rhombohedral graphite (C) (R-3m), started as R-3m (form 1); rev-vdW-DF2; volume per atom: 8.7 Å3/atom [measured: volume = 8.74 Å³/atom (diffraction)]
RbPb2PBr2 (P-6m2), -2% biaxial strain in the (0001) plane; DFT (PBE); volume per atom: 32.6 Å3/atom
NbW3C2N2 (Pmm2), +2% biaxial strain in the (001) plane; PET-OMat-S (machine-learned potential); volume per atom: 11.0 Å3/atom
westerveldite (iron arsenide), -1.5% biaxial strain in the (100) plane; DFT (PBEsol); volume per atom: 12.7 Å3/atom [measured: unstrained FeAs (Pnma): volume = 13.81 Å³/atom (diffraction)]